Simulation summary

Crystal & Space group & System & Method & Volume [Å^3/atom] & expt. \\
\hline
SnHfSe4 & P4/mmm, #123 & - & PET-MAD-S 1.6 (machine-learned potential) & 25 & - \\
WTaSe3Te & P3m1 & - & PBE+D3(BJ) & 22 & - \\
Ga3In2Sb3N8 & Pm, #6 & - & r²SCAN & 15 & - \\
TiW2N3 & P-6m2, #187 & - & GGA-PBE & 10 & - \\
rock-salt SrSe & Fm-3m & at 1 GPa & CHGNet 0.3.0+D3(BJ) (machine-learned potential) & 29 & SrSe (Fm-3m) at ambient pressure: volume = 30.23 Å³/atom (diffraction) \\
K4Cl3Br & R-3m, #166 & +3% (0001) biaxial strain & r²SCAN & 33 & - \\
Si2CGe & R3m, #160 & - & GFN1-xTB (tight binding) & 17 & - \\
WSSe & P-6m2, #187 & at a pressure of 1 GPa & GFN1-xTB (tight binding) & 18 & - \\
Hg5S4Te & I-4m2, #119 & +2% (100) biaxial strain & r²SCAN & 28 & - \\
MoPtNi & Imm2 & +2% uniaxial strain along [001] & SevenNet-0 (machine-learned potential) & 14 & - \\
B2 ZrCu & - & - & MACE-MPA-0 (machine-learned potential) & 18 & - \\
TiSi2O6 & C2 & - & rigid-ion Morse (force field) & 14 & - \\